Computed values

[DFT-r2SCAN] LaScTiIr2 in #119: cell length a = 4.292 Å, lattice constant c = 11.39 Å, D_calc = 9.752 g/cm3, mean nearest-neighbour distance = 2.761 Å, shortest interatomic distance = 2.622 Å
[DFT-r2SCAN] Au2GaSn2 in #36, Al on the Ga site, sublattice concentration 1/6: cell length a = 4.293 Å, lattice parameter b = 13.06 Å, lattice constant c = 8.572 Å, mean dopant–neighbour distance over the 5 closest atoms = 2.642 Å, ΔV_atom/V_atom = -0.117 %
[DFT-PBEsol] L12 FePd3, Ag on the Pd site, sublattice concentration 1/24: cell length a = 3.832 Å, mean dopant–neighbour distance over the 12 closest atoms = 2.730 Å, ΔV_atom/V_atom = 0.444 %
[DFT-r2SCAN] Sc3ZnGa2 in P-3m1, Pb substituting for Ga (site 2 of 3), 1 in 12: cell length a = 4.743 Å, lattice constant c = 11.63 Å, mean dopant–neighbour distance over the 8 closest atoms = 2.993 Å, ΔV_atom/V_atom = 1.716 %
[DFT-r2SCAN] zinc-blende HgSe in F-43m, Co substituting for Hg, 6.25% Co: cell length a = 6.140 Å, mean dopant–neighbour distance over the 4 closest atoms = 2.424 Å, ΔV_atom/V_atom = -2.109 %
[DFT-PBEsol] Li2CeN2 in #164: cell length a = 3.559 Å, lattice constant c = 5.394 Å [expt.: a = 3.557, c = 5.496 Å]
[DFT-r2SCAN] LaIrRhSnP in #129: cell length a = 4.136 Å, lattice constant c = 11.02 Å, D_calc = 10.29 g/cm3, mean nearest-neighbour distance = 2.588 Å, shortest interatomic distance = 2.287 Å
[DFT-HSE06] Ca4PdN2 in #63, Ba on the Ca site (4-fold site), sublattice concentration 1/16: cell length a = 3.749 Å, lattice parameter b = 12.30 Å, lattice constant c = 12.33 Å, mean dopant–neighbour distance over the 4 closest atoms = 2.789 Å, ΔV_atom/V_atom = 2.937 %
[r²SCAN+D3(BJ)] CdI2-type HfS2, Bi on the S site, sublattice concentration 1/18: cell length a = 3.630 Å, lattice constant c = 6.080 Å, mean dopant–neighbour distance over the 3 closest atoms = 3.026 Å, ΔV_atom/V_atom = 2.713 %
[DFT-r2SCAN] V12AuSi3 in #47: cell length a = 4.722 Å, lattice parameter b = 4.732 Å, lattice constant c = 9.412 Å
[DFT-r2SCAN] WC-type NbN, Ru on the Nb site, sublattice concentration 1/18: cell length a = 2.953 Å, lattice constant c = 2.866 Å, mean dopant–neighbour distance over the 6 closest atoms = 2.317 Å, ΔV_atom/V_atom = -0.151 %
[DFT-PBEsol] Sr2MnCu3As4 in #115, Si on the As site (site 2 of 3), sublattice concentration 1/16 (remark: not the ground state): cell length a = 4.261 Å, lattice constant c = 10.11 Å, mean dopant–neighbour distance over the 4 closest atoms = 2.409 Å, ΔV_atom/V_atom = -0.549 %
[DFT-r2SCAN] Sc6As5Te in #12: cell length a = 6.794 Å, lattice parameter b = 11.76 Å, lattice constant c = 6.789 Å
[r²SCAN+D3(BJ)] LuSBr in #59, Cl on the S site, sublattice concentration 1/8: cell length a = 3.909 Å, lattice parameter b = 5.289 Å, lattice constant c = 7.919 Å, mean dopant–neighbour distance over the 4 closest atoms = 2.789 Å, ΔV_atom/V_atom = -1.418 %
[DFT-r2SCAN] WB2 in #166, Ti on the W site, 7.14% Ti substitution: cell length a = 3.007 Å, lattice constant c = 20.96 Å, mean dopant–neighbour distance over the 10 closest atoms = 2.329 Å, ΔV_atom/V_atom = -0.095 %
[DFT-r2SCAN] Sr2N2I in #15, P on the N site, sublattice concentration 1/12: cell length a = 15.97 Å, lattice parameter b = 4.316 Å, lattice constant c = 7.115 Å, mean distance between the dopant and the closest atom = 1.663 Å, ΔV_atom/V_atom = 3.392 %
[DFT-HSE06] LiCNS in #62, Te on the S site, sublattice concentration 1/16: cell length a = 12.86 Å, lattice parameter b = 3.725 Å, lattice constant c = 5.312 Å, mean distance between the dopant and the closest atom = 2.008 Å, ΔV_atom/V_atom = 3.013 %
[DFT-r2SCAN] L12 VRh3, Ag on the Rh site, sublattice concentration 1/24: cell length a = 3.783 Å, mean dopant–neighbour distance over the 12 closest atoms = 2.721 Å, ΔV_atom/V_atom = 0.740 %
[DFT-r2SCAN] Sr2HfBiO6 in #14: cell length a = 5.860 Å, lattice parameter b = 5.972 Å, lattice constant c = 10.18 Å, D_calc = 7.498 g/cm3, mean nearest-neighbour distance = 2.182 Å, conventional unit cell angle β = 125.1 degrees
[r²SCAN+D3(BJ)] PtSTe in #6: cell length a = 6.555 Å, lattice parameter b = 3.786 Å, lattice constant c = 10.57 Å
[DFT-r2SCAN] La2PtSe in R-3m, Cl substituting for Se, 1 in 7: cell length a = 4.216 Å, lattice constant c = 22.39 Å, mean dopant–neighbour distance over the 6 closest atoms = 3.227 Å, ΔV_atom/V_atom = 0.204 %
[DFT-r2SCAN] Au5Sn in #155 (remark: doubtful: the k-mesh, or the interpolation on it, may be too coarse): cell length a = 5.104 Å, lattice constant c = 14.66 Å [expt.: a = 5.092, c = 14.333 Å (diffraction)]
[DFT-r2SCAN] LaAg6Al2 in #123, Ge on the Al site, sublattice concentration 1/8: cell length a = 4.506 Å, lattice constant c = 8.713 Å, mean dopant–neighbour distance over the 5 closest atoms = 2.634 Å, ΔV_atom/V_atom = -0.373 %
[DFT-r2SCAN] Na2PbCdCl6 in R3, Mg substituting for Na (site 1 of 2), 1 in 8: cell length a = 6.949 Å, lattice constant c = 19.10 Å, mean dopant–neighbour distance over the 6 closest atoms = 2.542 Å, ΔV_atom/V_atom = 0.080 %
[DFT-r2SCAN] Mg4PdZn2 in #166, Mn on the Mg site (7-fold site), sublattice concentration 1/16: cell length a = 4.523 Å, lattice constant c = 21.69 Å, mean dopant–neighbour distance over the 7 closest atoms = 2.698 Å, ΔV_atom/V_atom = -0.873 %
[DFT-r2SCAN] La2ZnN2 in #139, C on the N site, sublattice concentration 1/10: cell length a = 3.795 Å, lattice constant c = 12.72 Å, mean distance between the dopant and the closest atom = 1.894 Å, ΔV_atom/V_atom = 1.351 %
[DFT-r2SCAN] MoPt2-type WPt2, Ca on the Pt site, 10% Ca substitution: cell length a = 2.803 Å, lattice parameter b = 4.019 Å, lattice constant c = 8.409 Å, mean dopant–neighbour distance over the 12 closest atoms = 2.899 Å, ΔV_atom/V_atom = 4.127 %
[DFT-r2SCAN] CrPt6Sb in P4/mmm: cell length a = 3.962 Å, lattice constant c = 8.019 Å
[DFT-HSE06] YTa3N6 in #11: cell length a = 8.504 Å, lattice parameter b = 3.146 Å, lattice constant c = 8.832 Å
[DFT-r2SCAN] FeGa5 in #140, Pt on the Fe site, sublattice concentration 1/8: cell length a = 6.369 Å, lattice constant c = 9.534 Å, mean dopant–neighbour distance over the 10 closest atoms = 2.651 Å, ΔV_atom/V_atom = 0.983 %
[DFT-r2SCAN] Li2NiIn in #216: cell length a = 6.156 Å, D_calc = 5.337 g/cm3, mean nearest-neighbour distance = 2.665 Å, shortest interatomic distance = 2.665 Å
[DFT-r2SCAN] RuPt2CuAl8 in #89: cell length a = 5.960 Å, lattice constant c = 5.294 Å